- orthorhombic KN$_{5}$ (Cmcm, No. 63): r²SCAN volume 16 Å³ per atom
- orthorhombic Cu$_{2}$ZnSiSe$_{2}$S$_{2}$ (Pmn2$_{1}$, No. 31): r²SCAN volume 19 Å³ per atom
- orthorhombic Ba$_{3}$Pt$_{2}$Zn$_{3}$ (Cmcm, No. 63): r²SCAN volume 28 Å³ per atom
- L12 PuPt$_{3}$: r²SCAN volume 18 Å³ per atom; vs experiment: volume = 17.29 Å³/atom (diffraction)
- monoclinic Ta$_{5}$W (C2/m, No. 12): r²SCAN+rVV10 volume 17 Å³ per atom
- rhombohedral CaBi$_{2}$Te$_{4}$ (R$\bar{3}$m, No. 166): HSE06+D3 volume 32 Å³ per atom
- orthorhombic Ac$_{5}$Sn$_{4}$ (Cmce, No. 64): r²SCAN volume 38 Å³ per atom
- orthorhombic CaGe$_{2}$O$_{5}$ (Pbam, No. 55): HSE06 volume 11 Å³ per atom; vs experiment: CaGe2O5 (P1): volume = 11.28 Å³/atom (diffraction)
- rhombohedral BiSbTeSe$_{2}$ (R3m, No. 160): HSE06+D3 volume 28 Å³ per atom
- Ta3Se2 (I4/mmm): rev-vdW-DF2 volume 19 Å³ per atom
- Mg2Ag6In (P42/mnm): r²SCAN volume 18 Å³ per atom
- rhombohedral CuCrF$_{6}$ (R$\bar{3}$, No. 148): r²SCAN+U volume 11 Å³ per atom
- hexagonal Sc$_{6}$MnBi$_{2}$ (P$\bar{6}$2m, No. 189): r²SCAN volume 24 Å³ per atom
- tetragonal TlGaTe$_{2}$ (I4/mcm, No. 140): r²SCAN volume 32 Å³ per atom; vs experiment: volume = 30.48 Å³/atom (diffraction)
- tetragonal CaBe$_{2}$N$_{2}$ (I4/mcm, No. 140): r²SCAN volume 10 Å³ per atom; vs experiment: volume = 10.64 Å³/atom (diffraction)
- Bi2W2O9 (Pbcn): r²SCANh volume 14 Å³ per atom; vs experiment: volume = 13.41 Å³/atom (298 K, diffraction)